First-principles data

With PET-OMat-S (machine-learned potential), we obtain for La3Sn7(100) surface (Cmmm) (t_film = 9.1 Å) a surface formation energy of 0.67 J/m2.
With DFT (PBE), we obtain for CoNi2Si6(100) surface (I4/mmm) (t_film = 5.7 Å) a vacuum work function of 5.04 eV.
With DFT (PBEsol), we obtain for Cd2MgO4Zn (Amm2) an a-axis lattice constant of 3.374 Å, a lattice constant b of 6.730 Å and a unit-cell edge length c of 9.801 Å.
With MACE-MPA-0 (machine-learned potential), we obtain for In3GaAl4O12 (R3) (remark: doubtful: the cell and its end members may not have kept one structure) an excess enthalpy over a mechanical mixture of R3c GaAlO3 and R3c InAlO3 of 14.84 meV atom⁻¹.
Calculations on Al3Sn(100) surface (I4/mmm) (t_film = 6.4 Å) with DFT (PBE) (remark: doubtful: it includes the strain energy of another functional's geometry) yield a surface formation energy of 0.52 J/m2.
Experimentally, unstrained WO3 (α (tetragonal), P4/nmm) has a = 5.25, c = 3.915 Å (phase stable 720 to 900 C). Calculations on tungstic oxide (P4/nmm) (biaxially strained by -1% in the (001) plane) with DFT (PBEsol) yield an a-axis lattice constant of 5.284 Å and a unit-cell edge length c of 3.957 Å.
Calculations on the (100) surface of ScYO3 (C2/m) (11.6 Å film) with DFT (PBEsol) yield a surface formation energy of 0.85 J/m2.
With DFT (PBE), we obtain for a neutral Va_Se center in a sheet of CdSbSe3 (30-atom host supercell) (remark: doubtful) an EA of 4.77 eV.
Calculations on ordered W0.5Mo0.5Te2 (Pmma) with rev-vdW-DF2 (remark: doubtful) yield a CBM effective mass of 0.49 m_0.
In experiments on GaAl3O6 (alloy, R-3c), the band gap is 7.88 eV (film, XPS energy-loss onset). With DFT (PBEsol), we obtain for the (11-20) surface of GaAl3O6 (R-3) (4.8 Å film) a theoretical direct gap Eg,dir of 3.006 eV.
With DFT (PBE), we obtain for a neutral Va_Mo center in ordered W0.5Mo0.5N (Pmm2) (32-atom host supercell, chemical potentials taken from the elemental phases) a ΔEf of -1.48 eV.
Calculations on GaLi2PTe(110) surface (P4/mmm) (t_film = 7.7 Å) with DFT (PBEsol) yield a D(E) averaged from about 0.2 eV below to about 0.2 eV above EF of 0.365 states/eV per atom.
Calculations on the (110) surface of TiNbCu4 (Amm2) (7.7 Å film) with WC yield a D(E) averaged from about 0.2 eV below to about 0.2 eV above EF of 0.752 states/eV per atom.
As measured, TaSiAs (P4/nmm) has a volume of 16.03 Å³/atom (diffraction). Calculations on TaSiAs (P4/nmm) with PET-OMAD-S (machine-learned potential) yield a mean atomic volume of 15.8 Å³ per atom.
Calculations on Ge substituting for In (site 3 of 3) in In3GaS6 (R3) (1 in 9) with DFT (PBEsol) yield an a-axis lattice constant of 6.439 Å, a unit-cell edge length c of 17.32 Å, an average distance from the dopant site to its 6 nearest neighbors of 2.548 Å and a ΔV_atom/V_atom of -0.736 %.
With DFT (r2SCAN), we obtain for the (001) surface of NiS (Fm-3m) (14.0 Å film) a D(E) averaged from about 0.2 eV below to about 0.2 eV above EF of 0.765 states/eV per atom.
With DFT-LDA, we obtain for CrMnTe2(110) surface (P4/mmm) (t_film = 5.7 Å) a D(E) averaged from about 0.2 eV below to about 0.2 eV above EF of 0.653 states/eV per atom, a DOS spin polarization near EF of 17.39 % and a largest atomic spin magnetic moment of 4.438 μ_B.
With revPBE, we obtain for Al2ILa2(11-20) surface (P63/mmc) (t_film = 8.7 Å) (remark: doubtful: it includes the strain energy of another functional's geometry) a surface formation energy of 0.82 J/m2.
Calculations on CeHfN2(110) surface (P4/mmm) (t_film = 4.8 Å) with MACE-MPA-0 (machine-learned potential) yield a surface formation energy of 0.67 J/m2.
With DFT (r2SCAN), we obtain for Bi substituting for S in a sheet of Al2SeS (1 in 8) (remark: doubtful) an EA of 4.97 eV.
Experimentally, ZrO2 (Pca21) has a volume of 11.28 Å³/atom (diffraction). Calculations on ferroelectric orthorhombic zirconium oxide with SevenNet-l3i5+D3(BJ) (machine-learned potential) yield a mean atomic volume of 11.6 Å³ per atom.
With PET-OMAD-S (machine-learned potential), we obtain for KP3SiSn2 (Pmc21) a mean atomic volume of 25.5 Å³ per atom.
With HSE06@PBE, we obtain for a two-dimensional structure of lead dibromide (P63mc) (1 monolayer) an EA of 3.95 eV.
Calculations on a two-dimensional structure of ordered InS0.5Se0.5 with HSE06@PBE (remark: doubtful) yield an ionisation energy of 6.73 eV.
Calculations on In3Ga2As5 (Cm) with PET-OMAD-S (machine-learned potential) yield an incompressibility of 57 GPa.
When the (110) surface of GaAs (F-43m) is measured, the surface energy is 0.76 J/m² (single crystal, (110) face, double cantilever beam). With WC, we obtain for gallium(III) arsenide(110) surface (t_film = 4.0 Å) a surface formation energy of 0.57 J/m2.
With DFT (PBE), we obtain for a Br_S center (site 1 of 3) in a sheet of Mo3S5Se (dopant: Br, 20%) (remark: doubtful) a net spin magnetic moment per cell of 0.437 μ_B and a largest atomic spin magnetic moment of 0.092 μ_B.
Calculations on chromium difluoride(001) surface (P21/c) (t_film = 9.4 Å) with DFT (PBEsol) yield a surface formation energy of 0.89 J/m2.
Calculations on a sheet of LaTe3 with DFT (PBEsol) yield an a-axis lattice constant of 3.992 Å, a lattice constant b of 6.281 Å and a separation of the outermost nuclei along the surface normal of 7.612 Å.
With DFT (PBEsol), we obtain for a neutral Va_F center (next to 1 Zn) in CaF6Rb2Zn (P4/mmm) (30-atom host supercell) a theoretical largest energy gap near the Fermi level of 2.749 eV and a theoretical occupied-unoccupied gap of 0.098 eV.
Calculations on ordered Ge0.5Si0.5O2(110) surface (I41md) (t_film = 4.3 Å) with DFT (PBEsol) yield a surface formation energy of 1.08 J/m2.
In experiments on bulk RuSb2 (Pnnm), the band gap is 0.33 eV (electrical transport). Calculations on marcasite-type ruthenium diantimonide(100) surface (Pnnm) (t_film = 9.0 Å) with HSEsol yield a theoretical energy band gap of 0.00 eV.